First-principles data

Sr₂SnO₄ (strontium orthostannate) (space group Cmce)
functional: PBE0
calculated band gap: 5.40 eV
observed: optical gap 4.6 eV (roughly, at an unstated temperature, by optical absorption)

wurtzite zinc telluride (space group P6₃mc), (101̄0) plane strained biaxially by +1.2%
functional: r²SCAN
static dielectric constant: 10.4
observed: unstrained ZnTe (zincblende, F-43m): static permittivity 9.86 (infrared lattice spectra)

Ba₄GeS₅ (space group I4), at a pressure of 2 GPa
functional: r²SCAN
calculated smallest direct gap: 2.501 eV

KIF2 (space group P63/mmc), +3% biaxial strain in the (10-10) plane
functional: WC
energy relative to the unstrained cell: 4.694 meV/atom
mean in-plane stress, positive in tension: 0.908 GPa

Zr₂WTa₃ (space group R3̄m)
functional: GGA-PBEsol
phonon-limited resistivity at 300 K: 48.8 μΩ cm

MgZn₂SeTe₂ (space group P3m1), +3.6% axial strain in the [0001] direction
functional: revTPSS
calculated smallest direct gap: 0.628 eV

Cu₂CdSiSeSTe₂ (space group P1)
functional: MACE-MPA-0 (machine-learned potential)
volume: 25.1 Å³/atom

MoPd₂Au₂ (space group P3̄m1)
functional: GGA-PBEsol
volume: 15.7 Å³/atom